Simulation summary

compound; space group; case; experimental value; theory; result
SrMgSi; P-6m2; -; -; DFT-PBE; "density of states within about 0.2 eV of the Fermi level 0.510 states/eV per atom; mean Fermi velocity 2.779 10⁵ m/s"
delafossite AgInO2; R-3m; +1.2% biaxial strain in the (0001) plane; unstrained AgInO2 (3-layer polytype, R-3m): band gap 2.05 eV (powder, diffuse reflectance); DFT-PBEsol; computed band gap 0.2 eV
wurtzite boron phosphide; -; -1% isotropic strain within the (0001) plane; unstrained BP (zinc blende, F-43m): band gap 2.0 eV; DFT-HSE06; computed band gap 1.6 eV
BaSb2O6; P-31m; -; -; HSE06@PBE; computed smallest direct gap 4.814 eV